Simulation summary

- CuInUSe3 in Cmcm: r2SCAN+rVV10 mean Bader basin volume (Cu) 14.1 Å³, mean Bader basin volume (In) 27.8 Å³, mean Bader basin volume (U) 20.3 Å³, mean Bader basin volume (Se) 30.3 Å³
- La3Rh8Au in R-3m, 197Au Mössbauer spectrum: r2SCAN quadrupole splitting (Au) -3.79 mm/s, field gradient Vzz (Au) -35.7 ×10²¹ V/m², field gradient's asymmetry (Au) 0.00
- La3Ta2N5Se2 in I4/mmm: HSE06+SOC undoped conductivity over relaxation time (a, 300 K) 3.1e-06 ×10¹⁸ per Ω m s, undoped conductivity over relaxation time (c, 300 K) 1.2e-07 ×10¹⁸ per Ω m s
- silver(II) hexafluoroantimonate in P-1: r2SCAN+rVV10 rms displacement along one axis at 0 K (Ag) 0.042 Å, rms displacement along one axis at 0 K (Sb) 0.038 Å, rms displacement along one axis at 0 K (F) 0.070 Å
- VFe2Zn in P4/mmm: r2SCAN+SOC magnetic anisotropy constant -1.27 MJ/m³, magnetic anisotropy energy -0.13 meV per magnetic atom
- K2BrCl8 in P-1: r2SCAN+rVV10 shifted to the HSE06 gap direct absorption at 589 nm 2.4 per μm
- lanthanum copper oxytelluride in P4/nmm, r2SCAN-optimized structure: G₀W₀@PBE computed least direct gap 2.33 eV [measured: band gap 2.4 eV (powder, optical measurement)]
- Rb3Mn2GeCl9 in P-3m1: r2SCAN+SOC orbital moments (spins along c, Mn) 0.005 μB, orbital moments (spins along a, Mn) 0.005 μB
- P63/mmc NiSb(10-10) on P3121 GeO2(10-10): r2SCAN+rVV10 with HSE06 band edges (remark: this method failed a lab check: a barrier's change between two metals on one substrate) electron barrier 1.46 eV, hole barrier 3.97 eV
- GeO2 in I-4m2, at 300 K: r2SCAN lattice thermal conductivity within one 100 nm grain (a) 4.5 W/(m K), lattice thermal conductivity within one 100 nm grain (b) 4.5 W/(m K), lattice thermal conductivity within one 100 nm grain (c) 11 W/(m K)
- CuInGeS4 in I-4, neutral missing indium atom, In-rich regime: r2SCAN (remark: ends as Cu on In's site beside a vacancy of Cu) change of net moment 2.9 μB
- ScRhAu2 in P4/mmm, 197Au Mössbauer effect: r2SCAN quadrupole splitting (Au) 1.46 mm/s, field gradient Vzz (Au) 13.1 ×10²¹ V/m², field gradient's asymmetry (Au) 0.55